Calculated properties

trigonal ordered Al0.5In0.5GaO3 [P-3m1], under biaxial strain of +1% in the (0001) plane | DFT (PBE) | calculated electronic band gap: 2.16 eV
brucite-type CdH2O2 | GW (G₀W₀@PBE) | calculated electronic band gap: 3.39 eV; vs measured: CdH2O2 (P-3m1): band gap = 4.45 eV (nanostructure, 40 nm, optical absorption)
WC-type TaN | revPBE | calculated electronic band gap: 0.00 eV; vs measured: TaN (ε, hexagonal B35): band gap = 0 eV (a metal, no gap)
cubic ordered BaZr0.5Ti0.5O3 [Fm-3m], under biaxial strain of +1.5% in the (001) plane | B3LYP | calculated electronic band gap: 4.11 eV; vs measured: unstrained BaZr0.5Ti0.5O3 (alloy, Pm-3m): band gap = 3.3 eV (diffuse reflectance)
trigonal ordered Ga0.75Al0.25As [P3m1] | DFT (PBE) | calculated electronic band gap: 0.41 eV; vs measured: Ga0.75Al0.25As (alloy, F-43m): band gap = 1.81 eV (film, 300 K, direct, reflectivity)
tetragonal CaMnBi2 [P4/nmm], +4.5% shear deformation between [110] and [001] | DFT (PBEsol) (remark: not the ground state) | calculated electronic band gap: 0.00 eV; vs measured: unstrained CaMnBi2 (P4/nmm): band gap = 0 eV (a metal, no gap)
monoclinic ZnGeO3 [C2/m] | DFT (PBEsol) | calculated electronic band gap: 1.58 eV
rhombohedral SnSb2Te4 [R-3m], under biaxial strain of +1.6% in the (0001) plane, other dimensions fixed | rev-vdW-DF2 (remark: doubtful: the gap is so narrow that the bands may be crossed or inverted) | calculated electronic band gap: 0.12 eV